First-principles data

Formula & Symmetry & Functional & Remark & Static dielectric constant & experiment \\
\hline
HfTiO4 & P2/c & DFT (PBEsol) & - & 22.9 & HfTiO4 (alloy, Pbcn): static permittivity = 33 (293 K, dielectric measurement at 1 kHz) \\
tetragonal LaSi₂NbO₈ & I-4m2 & DFT (PBEsol) & - & 17.5 & - \\
Si2GeN4 & Imma & r2SCAN+D3(BJ)-ATM & - & 13.3 & - \\
hexagonal NbNaSeS & P-6m2 & DFT-LDA & doubtful & 13.3 & - \\
cubic ordered Mg₀.₅Cd₀.₅In₂O₄ & F-43m & DFT (PBEsol) & - & 10.1 & - \\
rhombohedral ordered LaGa₀.₅Al₀.₅O₃ & R-3 & DFT-LDA & - & 28.7 & - \\
rhombohedral AlInO₃ & R32 & DFT (PBEsol) & - & 13.1 & - \\
monoclinic Zr₂As₃PS₁₂ & Pm & DFT (PBE) & doubtful & 12.5 & - \\